How well do first-principles methods describe K3NdAs2S8 (C2/c)?

Volume. Calculations give 27.18 Å³/atom with r²SCAN+rVV10. In the lab it is 27.57 Å³/atom (180 K, diffraction).